DFT results

crystal; space group; theory; maximum atom-resolved spin moment [μ_B]; experiment
chromium selenide Cr2Se3; P-31c, No. 163; HSE06; 3.119; Cr2Se3 (R-3): ordered moment = 2.6 μB (for Cr, 6.5 K, quoted from the magnetic structure study of Adachi et al.)